Computed values

* La3NbO7 in Pnma: evGW0@r2SCAN calculated Eg^dir 5.093 eV
* sodium mercury selenide NaHgSe in C2/m, #12, uniaxial [001] strain of +2%, laterally clamped: DFT-HSE06 calculated Eg^dir 2.003 eV, hole effective mass (harmonic mean over directions) 0.494 m0
* 2H-CuAlO2 in P6_3/mmc, #194: DFT-HSE06 calculated Eg^dir 3.980 eV, hole effective mass (harmonic mean over directions) 3.215 m0; vs measured: CuAlO2 (delafossite 3R, R-3m): hole mass 0.9 m_e (single crystal, in the basal plane, 300 K, ARPES)
* Hf1 S6 Se2 Sn3 in P3m1, #156, ε_biax = -1.5% in the (10-10) plane: HSE03 calculated Eg^dir 1.438 eV
* lithium rhodium selenide LiRhSe2 in P-3m1, #164, P = 4 GPa: r2SCANh calculated Eg^dir 1.382 eV
* zinc titanium oxide Zn6TiO8 in Fm-3m, #225: DFT-HSE06 calculated Eg^dir 3.186 eV
* silver cadmium aluminum telluride AgCd2AlTe4 in I-42m, #121: DFT-HSE06 calculated Eg^dir 1.788 eV, G_Hill 16.02 GPa, Young's modulus E in the Hill approximation 42.65 GPa, C11 55.79 GPa, C12 34.55 GPa, C13 35.55 GPa
* Hg2Zn5S7 in I-4m2, -3% biaxial strain in the (001) plane, other dimensions held: DFT-HSE06 calculated Eg^dir 1.838 eV, hole effective mass (harmonic mean over directions) 0.495 m0, strain-induced change in total energy 19.27 meV per atom, average in-plane normal stress (+ tensile, − compressive) -5.099 GPa
* Ag2HgGeS2Se2 in Fmm2: DFT-HSE06 calculated Eg^dir 0.859 eV
* strontium tantalum oxide SrTa2O6 in P-31m, #162, ε_biax = +1.2% in the (10-10) plane: r2SCANh calculated Eg^dir 5.814 eV; vs measured: unstrained SrTa2O6 (orthorhombic, Pnma): band gap 4.4 eV
* Ga3PAsSb in P3m1: B3LYP calculated Eg^dir 0.618 eV
* In3Ga2P2Sb3 in C2: TASK calculated Eg^dir 0.933 eV
* keatite (SiO2), [001], [110] shear strain component = +1.2%: DFT-PBEsol calculated Eg^dir 5.612 eV; vs measured: unstrained SiO2 (P42/mnm): optical gap 8.75 eV (single crystal, 290 K, optical absorption threshold)
* CsTaF6 in R-3: DFT-PBEsol calculated Eg^dir 6.563 eV
* Mo2 S2 Se4 W1 in Cm, #8: rev-vdW-DF2 calculated Eg^dir 1.244 eV
* C6H2B2Cl2O4 in P-1, #2, P = 2 GPa: HSE06+D3 calculated Eg^dir 4.519 eV
* Li-Ta-Rh-Tl compound LiTaRhTl in F-43m, #216: sX-LDA calculated Eg^dir 1.430 eV, hole effective mass (harmonic mean over directions) 0.447 m0
* orthorhombic Bi2Se3 in Pnma, #62, ε_biax = +1.5% in the (001) plane: evGW0@r2SCAN (remark: doubtful: the step to a band edge, which was taken from another method's bands, may not hold here) calculated Eg^dir 1.415 eV; vs measured: unstrained Bi2Se3 (rhombohedral, R-3m): band gap 0.3 eV (single crystal)
* S in P-1, at 1.5 GPa: HSE06+D3(BJ) calculated Eg^dir 3.176 eV
* tin mercury selenide SnHgSe2, atomically thin sheet: DFT-PBEsol calculated Eg^dir 0.396 eV
* Cd1 Se4 Te2 Zn5 in P31m, #157, ε_biax = +0.8% in the (0001) plane: GLLB-SC calculated Eg^dir 1.635 eV
* I1 La1 O4 Y2 in P4/mmm, #123: BEEF-vdW calculated Eg^dir 2.296 eV
* S3 Se3 Ti1 Zr2 in R3, #146, +1% uniaxial strain parallel to [11-20]: DFT-r2SCAN calculated Eg^dir 0.929 eV
* Mg2C in Fm-3m: DFT-HSE06 calculated Eg^dir 2.377 eV
* BeZn4Te5 in I-4: DD-PBE0 calculated Eg^dir 2.472 eV
* calcium hafnium titanium oxide Ca3HfTiO7 in I4mm, #107: GW (G0W0@r2SCAN) calculated Eg^dir 4.128 eV
* C18H8N4O2 in C2/m, #12, P = 1 GPa: DD-r2SCANH calculated Eg^dir 3.739 eV
* Pt3 S5 Se1 in R3, #146: TPSS calculated Eg^dir 0.848 eV
* scandium silver selenide ScAgSe2 in P-3m1, #164, +2.25% biaxial strain parallel to (10-10), zero out-of-plane strain: HSE12 calculated Eg^dir 2.758 eV
* CuAu-ordered CuInS2, uniaxial [110] strain of +1%, laterally clamped: DFT-HSE06 calculated Eg^dir 1.209 eV, median ħω of optical transitions 6.407 eV, strain-induced change in total energy 0.294 meV per atom, uniaxial tensile stress (negative in compression) 0.747 GPa; vs measured: unstrained CuInS2 (I-42d): band gap 1.53 eV (bulk)
* C17H15AsO4 in P1, #1: HSE06+D3(BJ) calculated Eg^dir 4.016 eV, hole effective mass (harmonic mean over directions) 2.582 m0
* cesium rhodium chloride Cs3RhCl6 in R-3, #148: DFT-PBEsol calculated Eg^dir 1.832 eV